## KInS$_2$ (potassium indium sulfide) [No. 33]
DFT (r2SCAN) results
heat of formation: -1.1 eV/atom

## TiRh$_6$Au$_2$ intermetallic [No. 71]
DFT (LDA) results
calculated VBM–CBM gap: 0.0 eV

## Mo5RuIrAl [Pmm2], neutral Mo-on-Ru antisite, 32-atom cell
DFT (r2SCAN) results
average outward displacement of the defect's nearest neighbors: 0.008 angstrom
largest host-atom relaxation distance: 0.033 angstrom

## Mg5CdS6, (010) film, about 11 Å thick ({110} on the underlying cubic axes), with Se for the outermost S
DFT-PBEsol results
ionisation energy: 4.7 eV

## Rb$_2$CrH$_5$ (rubidium chromium hydride) [No. 123], $\mathrm{Co_{Cr}}$, 1 in 4
rev-vdW-DF2 results
remark: not the ground state
total spin magnetic moment of the cell: 9 μ_B
maximum spin magnetic moment on a single atom: 2.902 μ_B

## La$_6$IrP$_2$Se$_3$ [No. 2], $\mathrm{H_{i}}$[0], 36-atom cell
vdW-DF-cx results
near-Fermi-level density of states (DOS, window half-width ≈ 0.4 eV): 0.496 states/eV per atom

## BaPtAuBiSb [No. 11], (010)-oriented surface, 9.6 Å film
v2-sregTM results
electron work function: 3.7 eV

## Nb2CuAl3 [R-3m], neutral Al vacancy, 24-atom cell, from the pure elements
DFT (r2SCAN) results
defect formation energy: 3.2 eV

## Y$_2$Pd$_2$Au intermetallic [No. 127], (100)-oriented surface, 14.8 Å film
rMS-RPBEl results
near-Fermi-level density of states (DOS, window half-width ≈ 0.2 eV): 0.599 states/eV per atom

## Ga$_7$AlN$_6$P$_2$ [No. 156]
SG4 results
near-Fermi-level density of states (DOS, window half-width ≈ 0.4 eV): 0.065 states/eV per atom

## ZrTa2Al4 [I4/mmm]
PET-OMat-S (machine-learned potential) results
C44: 78.91 GPa
Voigt-Reuss-Hill Poisson ratio ν$_{VRH}$: 0.241
longitudinal sound velocity v$_l$ (polycrystalline): 5.600 km/s
S-wave velocity of the polycrystalline material: 3.272 km/s
Debye temperature from elastic constants: 414.3 K

## OsGa$_2$ intermetallic [No. 70], (001)-oriented surface, 8.7 Å film
DFT (r2SCAN) results
electron work function: 4.6 eV

## Nb$_6$AlGa intermetallic [No. 200], $\mathrm{Nb_{Ga}}$[0], 32-atom cell
DFT-PBEsol results
near-Fermi-level density of states (DOS, window half-width ≈ 0.4 eV): 1.124 states/eV per atom

## BiTaO$_4$ (bismuth tantalum oxide) [No. 2], $\mathrm{Mo_{Bi}}$ (site 2 of 2), 1 in 4
DFT-PBEsol results
energy of substitution: 1.1 eV

## MgZn$_3$C$_4$N$_8$ [No. 5]
DFT-PBEsol results
m$_e$*: 0.80 mₑ

## VPd$_6$Cu$_5$ intermetallic [No. 65]
DFT (r2SCAN) results
unit cell dimension a: 3.949 angstrom
unit cell dimension b: 11.81 angstrom
lattice parameter c: 6.861 angstrom
mass per unit volume: 10.45 g/cm^3
mean nearest-neighbour distance: 2.597 angstrom
shortest interatomic contact: 2.585 angstrom

## AgCu8In3 [P3m1], Sn substituting for In (next to 3 Ag, 12 Cu and 1 In), 1 in 9
DFT (r2SCAN) results
energy of substitution: 0.3 eV

## ZrNbO$_4$ (zirconium niobium oxide) [No. 12]
DFT (r2SCAN) results
unit cell dimension a: 13.45 angstrom
unit cell dimension b: 3.885 angstrom
lattice parameter c: 6.869 angstrom
mass per unit volume: 4.901 g/cm^3
mean nearest-neighbour distance: 1.974 angstrom
lattice parameter β (conventional cell): 110.4 °

## CaZnAl intermetallic [No. 44]
DFT-PBEsol results
heat of formation: -0.3 eV/atom

## Rh$_3$Ni intermetallic [No. 221], (111)-oriented surface, 10.7 Å film
DFT-PBEsol results
calculated VBM–CBM gap: 0.0 eV

## SmCoGe [Pnma]
GAM results
remark: doubtful
calculated VBM–CBM gap: 0.0 eV

## Ag$_2$HgI$_4$ (silver mercury iodide) [No. 121]
hybrid DFT (HSE06) results
calculated largest energy gap near the Fermi level: 2.355 eV
calculated highest occupied to lowest unoccupied eigenvalue gap: 2.355 eV
experiment: Ag2HgI4 (I-4): band gap 2.45 eV (nanostructure, diffuse reflectance)

## Pb$_3$Sn$_2$Se$_5$ (lead tin selenide) [No. 166], (11$\bar{2}$0)-oriented surface, 4.3 Å film
DFT-PBEsol results
surface formation energy: 0.3 J/m^2

## Mg$_2$Au$_4$AgAl intermetallic [No. 166], (11$\bar{2}$0)-oriented surface, 11.4 Å film
WC results
electron work function: 4.3 eV